First-principles data

CaGd<sub>3</sub>Tb<sub>4</sub>N<sub>8</sub> [I4/mmm] was studied in r2SCAN (remark: 4f levels left out), where its calculated band gap equals 0.0 eV.
Within r2SCAN, the SmZr<sub>2</sub>N<sub>3</sub> (10-11) surface [P-3m1] is found to have a γ<sub>surf</sub> of 1.8 J/m^2.
Within r2SCAN, ZrAu [P4mm] is found to have a ΔH<sub>f</sub> of -0.5 eV atom⁻¹.
Within r2SCAN, Sr<sub>5</sub>V<sub>3</sub>O<sub>13</sub> [P6<sub>3</sub>/m] is found to have a cell volume per atom of 16 Å^3/atom.
Sc15Mg6B18F2 [P31m] was studied in r2SCAN (remark: the magnetic order is undecided), where its maximum local moment m<sub>max</sub> equals 0.41 Bohr magnetons, its magnetisation μ<sub>0M</sub> equals 0.05 T, its magnitude of the spin polarisation P at the Fermi energy equals 6 % and its energy advantage of parallel spin alignment over the best alternative arrangement equals 0.0 meV per magnetic atom.
W [P63/mmc] (no spin) was studied in r2SCAN, where its ΔH<sub>f</sub> equals 0.6 eV atom⁻¹.
Within r2SCAN, Ni6B5 [Cmcm] is found to have a magnetic moment per atom of 0.0 μB/atom.
NiTh(BO<sub>3</sub>)<sub>2</sub> [R-3] was studied in r²SCAN+U, where its cell volume per atom equals 11 Å^3/atom.
the ThSiS<sub>4</sub> (100) surface [I4<sub>1</sub>/a] was studied in PBEsol, where its γ<sub>surf</sub> equals 0.4 J/m^2.
CaPb2O2Br2 [Pnma] was studied in r²SCAN+rVV10, where its rigidity modulus equals 17 GPa and its Young's modulus equals 43 GPa.
the CaB<sub>6</sub> (110) surface [Pm-3m] was studied in r²SCAN+rVV10, where its γ<sub>surf</sub> equals 2.5 J/m^2.
the Y<sub>7</sub>AlTcSi<sub>7</sub>O<sub>28</sub> (011) surface [P1] was studied in r2SCAN, where its γ<sub>surf</sub> equals 1.2 J/m^2.
Within r2SCAN, Gd4LuSc3O12 [P-1] (remark: the magnetic order is undecided) is found to have a maximum local moment m<sub>max</sub> of 6.84 Bohr magnetons, a magnetisation μ<sub>0M</sub> of 0.00 T and an energy advantage of parallel spin alignment over the best alternative arrangement of -3 meV per magnetic atom.
Within r2SCAN, HfTi<sub>2</sub>TaNbC<sub>5</sub> [Cm] is found to have a rigidity modulus of 213 GPa and a Young's modulus of 512 GPa.
Within r²SCAN+rVV10, Ca<sub>10</sub>Bi<sub>4</sub>O<sub>3</sub> [I4/mmm] is found to have a magnetic moment per atom of 0.0 μB/atom.
Within r2SCAN, Bi<sub>2</sub>Sb<sub>3</sub>As<sub>3</sub>O<sub>12</sub> [P-1] is found to have a bulk modulus B<sub>0</sub> of 24 GPa.
Within r2SCAN, Na<sub>8</sub>GaAl<sub>4</sub>HSi<sub>6</sub>BO<sub>26</sub>F [P1] is found to have a self-trapped hole level depth of 3.43 eV and an E<sub>ST</sub> (hole) of 1.68 eV.
Within r2SCAN, ThGe [P6<sub>3</sub>/mmc] is found to have a theoretical density of 8.68 g cm⁻³, a cohesive energy (E<sub>coh</sub>) of 5.53 eV atom⁻¹ and a DOS at the Fermi level of 0.636 per eV per atom. Measurements on ThGe (NaCl type, Fm-3m) find a density of 9.15 g/cm³ (pycnometry).
LaHfN2 [R-3m] was studied in r2SCAN, where its bulk modulus B<sub>0</sub> equals 195 GPa.
Li<sub>2</sub>CdGeO<sub>4</sub> [P2<sub>1</sub>] was studied in HSEsol, where its cell volume per atom equals 12 Å^3/atom. Measurements on Li2CdGeO4 (Pmn21) find a volume of 11.65 Å³/atom (diffraction).
The (001) surface of CaLaSi2 [Amm2] was studied in r2SCAN, where its γ<sub>surf</sub> equals 0.7 J/m^2.
ZrTi<sub>2</sub>Co<sub>3</sub> [P4/mmm] was studied in r2SCAN, where its cell volume per atom equals 14 Å^3/atom.
V<sub>2</sub>Fe<sub>2</sub>RuTe [I4/mmm] was studied in r²SCANh, where its cell volume per atom equals 18 Å^3/atom.
Within r2SCAN, the Zr<sub>3</sub>P (111) surface [P4<sub>2</sub>/n] is found to have a work function φ of 3.6 eV.
Within HSE06, BaB<sub>2</sub>S [P4/mmm] is found to have a calculated minimum direct energy gap of 0.92 eV.
Be<sub>3</sub>W<sub>3</sub>H<sub>16</sub>C<sub>4</sub>O<sub>12</sub> [P-43n] was studied in r²SCAN+rVV10, where its calculated minimum direct energy gap equals 5.12 eV.
ordered BaGe<sub>0.5</sub>Si<sub>1.5</sub> [Pnma] was studied in r2SCAN, where its ΔH<sub>f</sub> equals -0.5 eV atom⁻¹.
Within r2SCAN, Ba<sub>3</sub>(O<sub>2</sub>)<sub>4</sub> [C2/m] is found to have a theoretical density of 4.78 g cm⁻³ and a cohesive energy (E<sub>coh</sub>) of 4.29 eV atom⁻¹.
Within r2SCAN, CuNi2SnTe2 [P63/mmc] is found to have a magnetic moment per atom of 0.0 μB/atom.
the Ta<sub>2</sub>Au<sub>2</sub>C (0001) surface [P-3m1] (slab: large) was studied in r2SCAN, where its r²SCAN adsorption energy of F equals -0.19 eV.
Cs<sub>2</sub>La<sub>2</sub>AsS<sub>2</sub> [R-3m] was studied in r²SCAN+rVV10, where its barrier height for layer gliding equals 0.01 meV/Å² and its sliding energy barrier (higher value if there are two interlayer gaps) equals 0.01 meV/Å².
Within r2SCAN, K<sub>2</sub>ThOs<sub>4</sub>Si<sub>2</sub>P<sub>2</sub> [I4/mmm] is found to have a cell volume per atom of 20 Å^3/atom.